{"formula": "TaWMo2C4", "sg": "P-6m2, hexagonal", "xc": "PBEsol", "DOS within ~0.2 eV of EF [states/eV per atom]": 0.304}
{"formula": "Cu2O", "sg": "Fm-3m, cubic", "xc": "PBEsol+D3(BJ)", "calculated band gap [eV]": 0.00, "expt.": "Cu2O (cubic): band gap 2.17 eV (0 K, direct)"}
{"formula": "Cd4SnSiO8", "sg": "I-4, tetragonal", "case": "under uniaxial strain of +1.5% in the [001] direction", "xc": "PBE", "calculated direct gap Eg,dir [eV]": 0.866}
{"formula": "Li6CTe", "sg": "P-6m2", "xc": "PBE", "E_f [eV atom⁻¹]": -0.12}
{"formula": "MgZnO2", "sg": "Pmn2_1, orthorhombic", "xc": "PBEsol", "length of lattice vector a [Å]": 3.269, "b-axis length [Å]": 5.607, "cell length c [Å]": 5.175, "mass per unit volume [g/cm³]": 4.260, "average nearest-neighbor distance ⟨dNN⟩ [Å]": 1.969, "shortest interatomic distance involving Zn [Å]": 1.972}
{"formula": "Sn2SiGeO8", "sg": "Cmmm, orthorhombic", "case": "at a pressure of 4 GPa", "xc": "r2SCAN", "effective mass of electrons [m0]": 0.26}
{"formula": "monoclinic NiWO4", "case": "ferromagnetic order", "xc": "PBE", "E_f [eV atom⁻¹]": -1.68, "expt.": "NiWO4 (monoclinic, P2/c): formation enthalpy -1128.8 kJ/mol (298 K)"}
{"formula": "PtIr3SiGe3", "sg": "Pm, monoclinic", "xc": "LDA", "V/N [Å^3/atom]": 15.1}
{"formula": "CdHgSe2", "sg": "P3m1, trigonal", "case": "under uniaxial strain of +2.4% in the [1-100] direction", "xc": "PET-OMAD-S (machine-learned potential)", "remark": "without LO-TO splitting", "highest phonon wavenumber at q = 0 (without LO–TO splitting) [cm-1]": 179}
{"formula": "tetragonal WO3", "sg": "P4/ncc", "xc": "PET-OMat-S (machine-learned potential)", "V/N [Å^3/atom]": 14.3, "expt.": "volume 13.74 Å³/atom (diffraction)"}
{"formula": "rutile GeO2", "sg": "P4_2/mnm, tetragonal", "case": "at a pressure of 4.5 GPa", "xc": "HSE03", "calculated band gap [eV]": 3.01, "expt.": "GeO2 (rutile, P42/mnm) at ambient pressure: band gap 4.68 eV (10 K, optical absorption)"}
{"formula": "Co9Ag2Cu", "sg": "Pm", "xc": "PET-OMat-S (machine-learned potential)", "B0 [GPa]": 159}